| compound | symmetry | case | theory | remark | result | expt. |
|---|---|---|---|---|---|---|
| SrAl2S4 | I422 | -1.6% biaxial strain in the (110) plane | DFT-r2SCAN | without LO-TO splitting | highest Γ-point phonon frequency 531 cm-1 | - |
| ordered In0.2Al0.8N | Imm2 | - | rMGGAC | - | calculated bandgap 2.99 eV | In0.2Al0.8N (alloy, P63mc): band gap = 4.44 eV (film, in the basal plane, 300 K, spectroscopic ellipsometry) |
| SnGeO3 | R3 | - | DFT (LDA) | doubtful: it includes the strain energy of another functional's geometry | ΔHf -1.75 eV/atom | - |
| wolframite-type InVO4 | P2/c | -0.75% biaxial strain in the (100) plane | DFT-r2SCAN | - | static k value 30.6 | - |
| SrCaAu2P2 | Imm2 | - | DFT-PBEsol | - | atomic volume 21.4 Å³ per atom | - |
| Cd2N2SeS5 | P1 | - | r2SCAN+D3(BJ) | - | mass per unit volume 4.373 g/cm3; mean nearest-neighbour distance 1.899 Å; a-axis length 5.835 Å; cell length b 5.849 Å; cell parameter along the c axis 7.150 Å; mean Se NN distance 1.886 Å | - |
| W2IrNi | Pmmm | - | WC | - | atomic volume 14.0 Å³ per atom | - |
| SrYAlGa3 | R3m | - | SevenNet-l3i5 (machine-learned potential) | - | shear sound speed (polycrystalline) 1.966 km s⁻¹; Debye temperature from elastic constants 236.3 K | - |
| SrNiCuZn | R3m | - | DFT-HSE06 | without LO-TO splitting | highest Γ-point phonon frequency 224 cm-1 | - |
| CsKNa2C4 | Pmm2 | - | DFT-r2SCAN | - | ΔHf 0.08 eV/atom | - |
| MgZnGeS4 | I-4 | +1.2% uniaxial strain along [110] | PBEsol+U | - | calculated smallest direct gap 2.383 eV | - |
| LaYRuPd | F-43m | - | SCAN | - | average DOS within approximately ±0.2 eV of the Fermi level 0.523 states/eV per atom; ⟨vF⟩ 4.151 10⁵ m/s | - |
| CaNi4S4O4 | C2/m | - | HSE03 | - | calculated bandgap 0.00 eV | - |
| BaIrGe | P4/nmm | -3% biaxial strain in the (001) plane | SevenNet-0 (machine-learned potential) | - | energy relative to the unstrained structure 9.975 meV/atom; mean in-plane stress (negative in compression) -2.116 GPa | - |
| AlSnO3 | P-31m | - | PET-MAD-S 1.6 (machine-learned potential) | - | lowest Γ-point phonon frequency excluding acoustic modes (imaginary reported as negative) 60.47 cm-1; κl,avg (300 K) 17.77 W/m·K; lattice thermal conductivity κ⊥ (normal to c) at room temperature 19.39 W/m·K; phonon thermal conductivity along the c-axis at room temperature 14.52 W/m·K; mean phonon thermal conductivity κph at room temperature, excluding phonon-isotope scattering 18.07 W/m·K | - |
| Ba3Mg2As4 | C2/m | at 6 GPa | DFT-PBEsol | without LO-TO splitting | highest Γ-point phonon frequency 303 cm-1 | - |